DFT results

1. tetragonal Nb₂In₅ (P4/mbm): r²SCAN heat of formation -0.14 eV atom⁻¹
2. LiCaZnSiC6 (P-3m1): r²SCAN heat of formation -0.17 eV atom⁻¹
3. tetragonal Ba₅Sc₂Nb₁₄O₂₃F₂ (I4/mmm): r²SCAN heat of formation -2.80 eV atom⁻¹
4. monoclinic Pd₁₀AgAu₅In₂Sn₂ (C2/m): r²SCAN heat of formation -0.38 eV atom⁻¹
5. CuPd7S8 (Pm): r²SCAN heat of formation -0.43 eV atom⁻¹
6. triclinic HfTi₁₄Sn₄TcO₄₀ (P1̄): r²SCAN heat of formation -2.94 eV atom⁻¹
7. LiCd2Al5Te10 (P1): r²SCAN+rVV10 heat of formation -0.61 eV atom⁻¹
8. rhombohedral KCuRh₂Se₄ (R3m): r²SCAN+rVV10 heat of formation -0.56 eV atom⁻¹
9. trigonal Mo₃ZnSi₅ (P3₂21): r²SCAN heat of formation -0.35 eV atom⁻¹
10. trigonal Ta₇V₁₂WS₃₈ (P3): r²SCAN heat of formation -1.10 eV atom⁻¹
11. rhombohedral ZnWN₂ (R3m): r²SCAN heat of formation -0.43 eV atom⁻¹
12. tetragonal MgGa₂SiAs₄ (I4̄2m): HSE heat of formation -0.41 eV atom⁻¹
13. monoclinic Sc₅HfN₄ (C2/m): r²SCAN heat of formation -1.71 eV atom⁻¹
14. tetragonal Fe₃AlSb (I4/m): r²SCAN heat of formation -0.05 eV atom⁻¹
15. rhombohedral LiAu₁₄Zn₁₀In₃ (R3): r²SCAN heat of formation -0.24 eV atom⁻¹
16. La7Sc8ThO24 (Pm): r²SCAN heat of formation -3.80 eV atom⁻¹
17. triclinic Ta₆Ir₂Pt₅Sn₇ (P1): r²SCAN heat of formation -0.57 eV atom⁻¹
18. LiNiSn (P63/mmc): r²SCAN heat of formation -0.29 eV atom⁻¹
19. monoclinic Ti₇SnNb₄O₂₆ (P2/m): r²SCAN heat of formation -3.01 eV atom⁻¹
20. monoclinic K₄LiCuAs₂ (C2/m): r²SCAN heat of formation -0.54 eV atom⁻¹
21. tetragonal Ir₂TaGa (P4/mmm): r²SCAN heat of formation -0.46 eV atom⁻¹
22. monoclinic ZnNiP₂S₆ (P2₁/c): r²SCAN+rVV10 heat of formation -0.44 eV atom⁻¹
23. PbBe4HfO7 (F-43m): r²SCAN heat of formation -2.86 eV atom⁻¹
24. orthorhombic ordered ZrGe₀.₇₅Si₁.₂₅ (Amm2): r²SCAN heat of formation -0.63 eV atom⁻¹
25. cubic Pb₃Ru₃O₁₀ (P23): r²SCAN heat of formation -1.20 eV atom⁻¹
26. orthorhombic ReCoB (Pnma): r²SCAN heat of formation -0.22 eV atom⁻¹
27. monoclinic RuIrSiP (P2₁/c): r²SCAN heat of formation -0.62 eV atom⁻¹
28. tetragonal CuMg₃₀MnO₃₂ (P4/mmm): r²SCAN+U heat of formation -2.94 eV atom⁻¹
29. YCo (R-3m): r²SCAN heat of formation -0.12 eV atom⁻¹
30. MoAlB MAB phase (Cmcm): r²SCAN+rVV10 heat of formation -0.48 eV atom⁻¹ [experiment: formation enthalpy = -132 kJ/mol (layered orthorhombic MoAlB, ceramic, 298 K, thermal analysis and calorimetry with literature data for MoB and Al)]
31. orthorhombic CsCuMo₃O₁₀ (Pnma): r²SCAN+U heat of formation -1.87 eV atom⁻¹
32. tetragonal Fe₉B₂As₄ (I4̄2m): r²SCAN heat of formation -0.04 eV atom⁻¹